{"formula": "LaAgSb2", "sg": "P4/nmm", "xc": "r2SCAN+D3", "formation energy [eV atom⁻¹]": -0.86}
{"formula": "dolomite (calcium magnesium carbonate)", "xc": "HSE06", "theoretical bandgap energy [eV]": 7.23}
{"formula": "Zn₂MoO₄(TeO₃)", "sg": "P2₁, no. 4", "xc": "revPBE", "formation energy [eV atom⁻¹]": -1.44}
{"formula": "BaGa4Se7", "sg": "Pc", "xc": "optB88-vdW", "mean atomic volume [Å3/atom]": 27.0, "experiment": "volume 26.01 Å³/atom (93 K, diffraction)"}